[DFT-LDA] LiIr6P4 (P-6m2): mean atomic volume = 14 Å^3/atom
[PBE+U] Sr4Mn6O18I (I23, #197): mean atomic volume = 14 Å^3/atom
[r2SCAN meta-GGA] ordered Ge0.5Si0.5O2 (P321, #150), at 3 GPa: mean atomic volume = 16 Å^3/atom
[DFT-LDA] Cs2Pb2Cl3Br3 (Cm): mean atomic volume = 36 Å^3/atom
[GFN1-xTB (tight binding)] Ru9Rh (P-6m2, #187), biaxially strained by -1.2% in the (0001) plane: mean atomic volume = 14 Å^3/atom
[r2SCAN meta-GGA] Mg2ZnO3 (P-3m1), -2.4% uniaxial strain along [0001]: mean atomic volume = 9 Å^3/atom
[DFT-LDA] berndtite (tin disulfide) (P-3m1, #164), biaxially strained by +1% in the (0001) plane: mean atomic volume = 22 Å^3/atom
[GGA-PBEsol] Al5Sb4Bi (R3m, #160): mean atomic volume = 30 Å^3/atom
[GGA-PBEsol] zinc-blende tungsten mononitride: mean atomic volume = 12 Å^3/atom [experiment: WN (P-6m2): volume = 10.23 Å³/atom (diffraction)]
[PBE+D3(BJ)] cubic potassium bismuthide: mean atomic volume = 38 Å^3/atom [experiment: K3Bi (P63/mmc): volume = 45.17 Å³/atom (diffraction)]
[GGA-PBEsol] Mo (Im-3m): mean atomic volume = 15 Å^3/atom [experiment: volume = 15.57 Å³/atom (diffraction)]
[SevenNet-0 (machine-learned potential)] CaCu5-type GdCu5: mean atomic volume = 15 Å^3/atom [experiment: volume = 14.96 Å³/atom (diffraction)]
[PET-OMat-S (machine-learned potential)] TiTaC (P3m1, #156): mean atomic volume = 14 Å^3/atom
[GGA-PBEsol] LaYbAl2O6 (P-3m1, #164), at 10 GPa: mean atomic volume = 12 Å^3/atom
[PW91] iron monoantimonide (Cmcm, #63): mean atomic volume = 18 Å^3/atom
[PBE+D3(BJ)] HfMo3S8 (P-6m2, #187): mean atomic volume = 18 Å^3/atom
[MS2] zinc-blende AlAs (F-43m): mean atomic volume = 23 Å^3/atom [experiment: volume = 22.67 Å³/atom (diffraction)]
[GGA-PBE] ScLaBiAlO6 (R3, #146): mean atomic volume = 14 Å^3/atom
[MACE-MPA-0 (machine-learned potential)] ordered Hf0.5Ti0.5VO4 (P2, #3), at 1.5 GPa: mean atomic volume = 12 Å^3/atom
[PET-OMat-S (machine-learned potential)] AuSbS2 (R-3m): mean atomic volume = 21 Å^3/atom
[PET-OMat-S (machine-learned potential)] Sr2TiFeO6 (P4/mmm, #123): mean atomic volume = 12 Å^3/atom
[DFT-LDA] YSc2InN4 (I4/mmm): mean atomic volume = 12 Å^3/atom
[PET-OMat-S (machine-learned potential)] Co3Ag3Sn2 (Pmm2, #25), biaxially strained by +1% in the (100) plane: mean atomic volume = 16 Å^3/atom
[GGA-PBEsol] HfCo2Si (P4/mmm, #123): mean atomic volume = 12 Å^3/atom
[GGA-PBEsol] K2YAgBr6 (Fm-3m, #225): mean atomic volume = 33 Å^3/atom
[GGA-PBE] HfZr2Nb2N5 (R3m), at 16 GPa: mean atomic volume = 11 Å^3/atom
[PET-OMAD-S (machine-learned potential)] Nb6AlP (Pm-3, #200): mean atomic volume = 16 Å^3/atom
[GGA-PBE] Ru2Nb3N5 (R-3m): mean atomic volume = 10 Å^3/atom
[SevenNet-l3i5+D3(BJ) (machine-learned potential)] magnesium titanate (P4mm, #99): mean atomic volume = 12 Å^3/atom [experiment: MgTiO3 (R-3): volume = 10.26 Å³/atom (diffraction)]
[GFN1-xTB (tight binding)] 3C-germanium carbide, biaxially strained by -0.75% in the (110) plane: mean atomic volume = 12 Å^3/atom
[PET-OMAD-S (machine-learned potential)] TiMoN (Fdd2, #43): mean atomic volume = 12 Å^3/atom
[GGA-PBEsol] ordered Cd0.2Hg0.8S (R3m, #160): mean atomic volume = 25 Å^3/atom